* Ga6Al2NP7 (Pm), +0.8% biaxial strain in the (100) plane: MACE-MPA-0+D3(BJ) (machine-learned potential) cell volume per atom 19.1 Å^3/atom
* sulvanite Cu3NbSe4 (P-43m, no. 215): DFT (PBE) cell volume per atom 23.5 Å^3/atom
* MnO6Pb2Ti (P4/mmm, no. 123): DFT (PBE) cell volume per atom 12.1 Å^3/atom
* ordered Hg0.5Zn0.5S (P63mc, no. 186): vdW-DF2 cell volume per atom 26.0 Å^3/atom
* BaGaLiP2 (I-4m2, no. 119), -1% axial strain in the [001] direction: PBE+D3 cell volume per atom 21.0 Å^3/atom
* CsPbBr2I (P4/mmm): PBE+D3 cell volume per atom 45.2 Å^3/atom
* ScInAl2N4 (I-4), -2.4% uniaxial strain along [001]: PET-OMAD-S (machine-learned potential) cell volume per atom 12.4 Å^3/atom
* Mo2TaW (P2/m, no. 10), biaxially strained by -2% in the (001) plane: RPBE cell volume per atom 16.4 Å^3/atom
* CoGeNi3Si3 (Pm, no. 6), biaxially strained by -1.2% in the (001) plane: MACE-MPA-0 (machine-learned potential) cell volume per atom 12.2 Å^3/atom
* tiemannite (HgSe): MACE-MPA-0 (machine-learned potential) cell volume per atom 31.1 Å^3/atom [experimental value: volume 28.15 Å³/atom (diffraction)]
* Ge2MoSi4W2 (C2, no. 5): DFT (PBE) cell volume per atom 14.2 Å^3/atom
* K3RbSeS4 (R3m): MACE-MPA-0 (machine-learned potential) cell volume per atom 33.0 Å^3/atom